Computed values

* ordered Cd0.25Hg0.5Zn0.25S (Cm, No. 8): HISS+SOC computed smallest direct gap 1.808 eV
* CsSe (P-6m2): DFT-HSE06 computed smallest direct gap 2.397 eV
* CuAlSe2 (P-4m2, No. 115), in the CuAlS2 lattice: N12-SX computed smallest direct gap 2.629 eV [lab value: unstrained CuAlSe2 (I-42d): band gap 2.67 eV (direct)]
* GeC (R3m, No. 160): DFT-HSE06 computed smallest direct gap 4.261 eV
* Al6WO12 (R-3): mBJ computed smallest direct gap 4.172 eV
* Al3As2Sb (Cmc2_1, No. 36): HSE03 computed smallest direct gap 1.706 eV
* Cs2MgH4 (I4/mmm, No. 139), under biaxial strain of +2.4% in the (100) plane, other dimensions fixed: HISS computed smallest direct gap 4.574 eV
* Rb2InBiI6 (R3, No. 146), P = 4 GPa: DFT-HSE06 computed smallest direct gap 1.645 eV
* RbKZnO2 (I4mm, No. 107): DFT-PBEsol computed smallest direct gap 2.040 eV
* MgCd2Te3 (Cmc2_1, No. 36), in the MgHg2Te3 lattice: CAM-B3LYP computed smallest direct gap 4.556 eV
* CsScCdBr6 (P312): mBEEF computed smallest direct gap 3.501 eV
* Al6N5P (P31m), -2.4% biaxial strain in the (0001) plane: DFT-PBEsol computed smallest direct gap 3.187 eV
* ordered In0.25Ga0.25Al0.5N (C2/m, No. 12), P = 5 GPa: BEEF-vdW computed smallest direct gap 2.201 eV
* wurtzite GaP, under biaxial strain of -2.25% in the (11-20) plane, other dimensions fixed: GW (G0W0@HSE06) computed smallest direct gap 2.478 eV [lab value: GaP (P63mc): band gap 2.19 eV (nanostructure, film, 10 K, photoluminescence excitation)]
* weberite-type La3TaO7, ε_[100] = -1%, uniaxial: GW (G0W0@r²SCAN) computed smallest direct gap 5.412 eV [lab value: unstrained La3TaO7 (orthorhombic weberite, Cmcm): band gap 4.6 eV]
* ordered CdS0.4Se0.6 (R3m, No. 160), (0001) biaxial strain, ε = -1%: r²SCAN+D4+SOC computed smallest direct gap 0.925 eV
* Pb5SnS4Se2 (P-3m1, No. 164), (11-20) biaxial strain, ε = +1.2%: DFT-PBEsol computed smallest direct gap 0.242 eV
* tetragonal ZnP2: DFT-r2SCAN computed smallest direct gap 1.753 eV [lab value: smallest direct gap 2.46 eV (at an unstated temperature)]
* Cd3In2GaP3Se3 (Cm), +1.6% biaxial strain in the (010) plane: DFT (LDA) computed smallest direct gap 0.161 eV
* ordered BaZr0.5Ti0.5N2 (P4mm, No. 99), (001) biaxial strain, ε = +1.2%: MN15-L computed smallest direct gap 1.357 eV
* SrBiBS4 (C2/m), +2.4% biaxial strain in the (100) plane: DFT-PBEsol computed smallest direct gap 1.649 eV
* TiSi3C4 (Cm, No. 8): DFT-HSE06 computed smallest direct gap 2.444 eV, hole effective mass (harmonic mean over directions) 0.905 m0
* Be2CdZn2S5 (R3m, No. 160), in the Be2CdZn2Se5 lattice: DFT-HSE06 computed smallest direct gap 2.786 eV
* Rb2SeI4 (I4/mmm), on the lattice of K2SeI4: DFT-HSE06 computed smallest direct gap 2.538 eV